Benchmark for Y2Au5F21 (P2/c)

Volume. Calculations give 15.19 Å³/atom with r2SCAN. In the lab it is 15.16 Å³/atom (diffraction).